DFT results

Compound; Symmetry; Case; experimental value; Theory; Result
zinc monoselenide; -; +1.8% shear strain between [110] and [001]; -; PET-OMat-S (machine-learned potential); "energy relative to the unstrained cell 0.934 meV/atom; shear stress 0.693 GPa"
AlB2-type ScB2; P6/mmm; -; volume 10.08 Å³/atom (diffraction); PET-MAD-S 1.6 (machine-learned potential); volume 10.0 Å³/atom
Y₂Ag₂Se₃S; Cm; -; -; optB88-vdW; computed band gap 1.82 eV
L21 NbFe₂Al; -; +2% biaxial strain in the (110) plane; -; vdW-DF; "energy relative to the unstrained cell 12.03 meV/atom; mean in-plane stress, positive in tension 6.925 GPa"
B2 ScZn; Pm3̄m; -; volume 18.80 Å³/atom (diffraction); LDA+U; volume 17.3 Å³/atom
NaIrS₂; P3m1; -; -; r²SCAN; hole mass (harmonic mean over directions) 0.991 m_e
ZnIn₆SiN₈; P4̄2m; -; -; HSE06; computed smallest direct gap 0.947 eV
MgTa3C; Pm-3m; -; -; GGA-PBEsol; "density of states within about 0.2 eV of the Fermi level 1.008 states/eV per atom; shear modulus (Hill average) 18.29 GPa; Young's modulus (Hill average) 53.24 GPa; elastic constant C11 244.0 GPa; elastic constant C12 175.3 GPa; elastic constant C44 11.66 GPa"